{"formula": "C30H20", "sg": "P-1", "case": "at 2 GPa", "xc": "HSE06+D3", "volume [Å³/atom]": 8.7}
{"formula": "tetragonal EuCuSF", "sg": "P4/nmm", "case": "uniaxial strain ε = +1% along [001]", "xc": "r2SCAN", "volume [Å³/atom]": 16.3, "lab value": "unstrained EuCuSF (P4/nmm): volume 16.85 Å³/atom (diffraction)"}